Simulation summary

InBPAs [Pm] was studied in DFT-PBEsol, where its calculated density equals 5.122 g/cc, its mean nearest-neighbour (NN) spacing equals 2.192 angstrom, its a-axis length equals 6.724 angstrom, its lattice constant b equals 3.641 angstrom, its lattice parameter c equals 6.729 angstrom and its conventional unit cell angle β equals 114.3 degrees.
Within rigid-ion Morse (force field), Li4GeO4 (lithium orthogermanate) [P-1] is found to have an atomic volume of 10.3 Å³ per atom. In experiments on Li4GeO4 (Cmcm), the volume is 9.60 Å³/atom (diffraction).
TiSi3O8 [R3m] was studied in revPBE, where its E_f equals -2.66 eV/atom.
Within PBE+D3, AlGaO3 [R3c] (-2% biaxial strain parallel to (11-20)) is found to have an atomic volume of 9.1 Å³ per atom.